How well do first-principles methods describe TaIrSi (Pnma)?

### Volume
| source | value | notes |
|---|---|---|
| r²SCAN+rVV10 | 14.57 Å³/atom | calculated |
| PBEsol | 14.54 Å³/atom | calculated |
| PBE | 14.93 Å³/atom | calculated |
| optB88-vdW | 15.11 Å³/atom | calculated |
| r2SCAN | 14.67 Å³/atom | calculated |
| r²SCAN+SOC | 14.64 Å³/atom | calculated |
| MACE-MPA-0 (machine-learned potential) | 14.81 Å³/atom | calculated |
| HSE12s | 14.49 Å³/atom | calculated |
| PET-MAD-S 1.6 (machine-learned potential) | 14.59 Å³/atom | calculated |
| PET-OMat-S (machine-learned potential) | 14.94 Å³/atom | calculated |
| r²SCAN+D3(BJ) | 14.49 Å³/atom | calculated |
| HSE06 | 14.57 Å³/atom | calculated |
| MS1 | 14.51 Å³/atom | calculated |
| PET-OMAD-S (machine-learned potential) | 14.54 Å³/atom | calculated |
| measured | 14.64 Å³/atom | diffraction |